Computed values

crystal, space group, case, functional, remark, result, experiment
Ba2CdPBi, "Cmc2_1, No. 36", -, PBEsol, -, median energy of optical transitions 2.716 eV, -
naphthalene (C10H8), -, -, r2SCAN+D3(BJ)-ATM, -, average volume per atom 9 Å³/atom, "volume 9.51 Å³/atom (293 K, diffraction)"
SrFeBi2O6, "R3, No. 146", "spiral magnetic structure, 120° turn angle", HSE06, "doubtful: the k-points may have missed a band edge, or a crossing of bands", theoretical VBM–CBM gap 0.9 eV, -
NaLiBeGeSe4, "I-4, No. 82", +0.5% uniaxial deformation along [001], HSE06, -, theoretical minimum direct energy gap 3.461 eV; m_h* (harmonic average over directions) 0.613 mₑ; strain-induced change in total energy 0.023 meV per atom; tension-positive uniaxial stress 0.082 GPa, -
Ti3TaCoAl5, "P4mm, No. 99", -, EAM (force field), doubtful: it relaxed to a cell whose proportions differ from the given one's by over 8%, average volume per atom 17 Å³/atom, -
Al5Sb3Te3, Pmm2, +0.5% biaxial strain in the (001) plane, DD-RSH-CAM, -, theoretical VBM–CBM gap 1.4 eV, -
Mg2RuPdZn, "Imm2, No. 44", -, WC, -, D(E) averaged from about 0.2 eV below to about 0.2 eV above E_F 0.350 states/eV per atom, -
Ag5Cu3, "Amm2, No. 38", -, PBEsol, -, average volume per atom 15 Å³/atom, -
Ca4ZnO5, "I4, No. 79", +1.5% biaxial strain parallel to (001), MACE-MPA-0 (machine-learned potential), -, average volume per atom 14 Å³/atom, -
TaTi3Co12, "Immm, No. 71", under 1.5 GPa pressure, r2SCAN, doubtful, longest Ti bond length in the first coordination shell 2.596 Å; dilatation ΔV/V -0.774 %, -
Ru2FeAl, "Fm-3m, No. 225", -, MACE-MPA-0 (machine-learned potential), not the ground state, average volume per atom 13 Å³/atom, -
Ba4TiRuO8, "Cmmm, No. 65", -0.5% uniaxial deformation along [010], LDA, -, net magnetic moment μ 0.1 μB/atom, -
SrCd2F6, "C2/m, No. 12", -, LDA, -, electron effective mass 0.54 mₑ, -
C8H18As2O4, "C2/m, No. 12", -, HSE06+D3, doubtful, m_h* (harmonic average over directions) 5.253 mₑ, -
MgMnCoPt, "P4_2/mmc, No. 131", -, HSE06, -, theoretical VBM–CBM gap 0.0 eV, -
MoPt7, "P-6m2, No. 187", -, SevenNet-l3i5 (machine-learned potential), -, incompressibility 259 GPa, -